[r2SCAN+rVV10] LiInSe₂ (LISe) (R3̄m, rhombohedral), spin-unpolarized: volume = 21.4 Å³/atom
[r²SCAN] RuSbAs (Pmn21): volume = 19.1 Å³/atom
[r²SCAN] As₂NbRbSi₁₀Ti₄Zr (Pmmn, orthorhombic): volume = 17.0 Å³/atom
[rev-vdW-DF2] GeTe (germanium(II) telluride) (P3m1, trigonal): volume = 28.4 Å³/atom; vs measured: GeTe (Fm-3m): volume 27.16 Å³/atom (diffraction)
[HSE06] NaO₆TaTe (P312, trigonal): volume = 13.8 Å³/atom
[r²SCAN] CaNi (R3̄m, rhombohedral): volume = 24.7 Å³/atom
[r2SCAN+rVV10] B₆Ra (Pm3̄m, cubic): volume = 11.5 Å³/atom
[r²SCAN] AgAl₂NaO₄ (Pc, monoclinic): volume = 12.5 Å³/atom
[r2SCAN+U+rVV10] Fe₃O₄ (ferrosoferric oxide) (R3̄m, rhombohedral): volume = 11.2 Å³/atom; vs measured: Fe3O4 (Fd-3m): volume 10.56 Å³/atom (diffraction)
[r²SCAN] Cu28Zn12Ga11 (R3m): volume = 12.9 Å³/atom
[r²SCAN] Ba₆Pt₅Te₁₁ (C2/m, monoclinic): volume = 34.3 Å³/atom
[r²SCAN] AlAuSe₄Zn₂ (R3̄m, rhombohedral): volume = 23.1 Å³/atom